Simulation summary

AlN [Fm-3m] / GGA-PBE / V/N 8 Å³ per atom; vs measured: AlN (P63mc): volume 10.43 Å³/atom (diffraction)
Ti₅SiN₈ [#82], ε = +2% along [100], all other strain components zero / GGA-PBE / electron effective mass m* 1.36 m_e
NbOI₂ [#5], uniaxial strain ε = -3% along [001] / PBE+D3(BJ) / cell parameter a 15.34 angstrom / b 3.896 angstrom / lattice constant c 7.286 angstrom / density 5.724 g/cm³ / average nearest-neighbour interatomic distance 2.334 angstrom / smallest first-neighbour distance of niobium 1.848 angstrom; vs measured: NbOI2 (C2): a = 15.113, b = 3.939, c = 7.528 Å (single crystal, 296 K, single-crystal X-ray diffraction, on the paper's own axes)
cubic WO₃, biaxial ε∥ = -1.5%, (001) plane / PET-OMat-S (machine-learned potential) / strain energy per atom 13.35 meV/atom / average in-plane normal stress (+ tensile, − compressive) -11.03 GPa
ZrSnS₃Se [#156], ε = +1.5% along [1-100], all other strain components zero / PBE+D3(BJ) (remark: doubtful) / electron effective mass m* 0.46 m_e
YAg₂InH₈ [#82] / LDA (remark: doubtful: it includes the strain energy of another functional's geometry) / heat of formation 0.0 eV per atom
ZrTi₃Si₃Ge [#6], (001) in-plane biaxial strain of +2.4%, no out-of-plane cell relaxation / r²SCAN / electronic DOS in a window of about ±0.2 eV centered on the Fermi energy 0.292 states/eV per atom / strain energy per atom 18.88 meV/atom / average in-plane normal stress (+ tensile, − compressive) 7.691 GPa
B2 MnNi, (110) in-plane biaxial strain of +2.4%, no out-of-plane cell relaxation / MEAM (force field) (remark: not the ground state) / strain energy per atom 13.46 meV/atom / average in-plane normal stress (+ tensile, − compressive) 7.210 GPa